formula	symmetry	case	functional	remark	ω_max(Γ) [cm^-1]	lab value
Br3 Cl1 Cs1 Cu2 Tl1	P1	-1.2% equibiaxial strain in (001)	PBEsol	without LO-TO splitting	362	-
Al3 Ti4	P6/mmm	sheared by +3% between the [1-100] and [0001] axes	PBEsol	without LO-TO splitting	500	-
Bi1 Li2 Sb1 Se4	P2/m	-	r2SCAN	without LO-TO splitting	234	-
Be1 Se1 Te1 Zn1	R3m	under uniaxial strain of +3% in the [1-100] direction	PBEsol	without LO-TO splitting	515	-
Li2HfCl6	R-3	-	rev-vdW-DF2	without LO-TO splitting	328	-
ZrSn2S4Se2	P3m1	-1.5% uniaxial strain along [11-20]	rVV10	without LO-TO splitting	325	-
GeSi3	I-42d	-1.5% uniaxial strain along [100]	Tersoff (force field)	without LO-TO splitting	529	Si0.75Ge0.25 (diamond-type random alloy, Fd-3m): highest zone-centre phonon 502 cm⁻¹ (film, 300 K, Raman scattering)
Rh2 Sn1 Y1	I4/mmm	-	HSE06	without LO-TO splitting	214	-
strontium hafnate	Cmcm	+3% equibiaxial strain in (001)	r2SCAN	without LO-TO splitting	737	-
Ca1 In1 Li1 Sc1	F-43m	-	PET-OMAD-S (machine-learned potential)	without LO-TO splitting	266	-
barium disilicide	P6/mmm	-	r2SCAN	without LO-TO splitting	431	BaSi2 (orthorhombic, Pnma): highest zone-centre phonon 486 cm⁻¹ (film, Raman microscopy)
VMoN2	P312	-	PET-OMat-S (machine-learned potential)	without LO-TO splitting	612	-
2H-silicon	-	+2% (11-20) biaxial strain, out-of-plane dimension fixed	r2SCAN	without LO-TO splitting	498	unstrained Si (4-layer polytype, P63/mmc): highest zone-centre phonon 516 cm⁻¹ (powder, Raman at room temperature)
K2NaBi	P63/mmc	-1% biaxial strain in the (0001) plane	PBEsol	without LO-TO splitting	152	-
3R-MoS2	R3m	+2.4% shear strain between [1-100] and [0001]	LDA	without LO-TO splitting	470	unstrained MoS2 (P63/mmc): highest zone-centre phonon 470 cm⁻¹ (300 K, infrared reflectivity)
Al1 Ga1 In2 P4	R3m	-	r2SCAN	without LO-TO splitting	444	-